| crystal | symmetry | case | expt. | functional | remark | highest zone-center phonon frequency [cm-1] |
|---|---|---|---|---|---|---|
| BAl3AsSb3 | R3m, no. 160 | - | - | PBEsol | without LO-TO splitting | 544 |
| YScIn2N4 | I4/mmm, no. 139 | pressurized to 8 GPa | - | PET-OMAD-S (machine-learned potential) | without LO-TO splitting | 521 |
| YGa | Cmcm, no. 63 | - | - | HSE06 | without LO-TO splitting | 209 |
| Al4BAs4Sb | R3m, no. 160 | - | - | SevenNet-0 (machine-learned potential) | without LO-TO splitting | 523 |
| Ga4CO4 | I-4, no. 82 | uniaxial ε_[110] = +1.5%, ε⊥ = 0 | - | PBEsol | without LO-TO splitting | 747 |
| PdCo2InSb | P3m1 | - | - | MACE-MPA-0 (machine-learned potential) | without LO-TO splitting | 238 |
| zinc-blende SiGe | F-43m, no. 216 | - | Si0.5Ge0.5 (diamond-type random alloy, Fd-3m): highest zone-centre phonon 490 cm⁻¹ (film, 300 K, Raman scattering) | LDA | without LO-TO splitting | 412 |
| Sc2InAl2N5 | R-3m, no. 166 | - | - | PBEsol | without LO-TO splitting | 711 |
| CdGeP2 chalcopyrite | - | under uniaxial strain of -0.5% in the [001] direction | - | optB88-vdW | without LO-TO splitting | 355 |
| HfSn3Zr4N2 | Fmmm, no. 69 | fixed HfTi3Zr4N2 cell | - | r2SCAN | without LO-TO splitting | 663 |
| Cd2Zn2Se3Te | R3m | - | - | r2SCAN | without LO-TO splitting | 224 |
| NaBiSe2 | R-3m, no. 166 | - | - | MACE-MPA-0 (machine-learned potential) | without LO-TO splitting | 182 |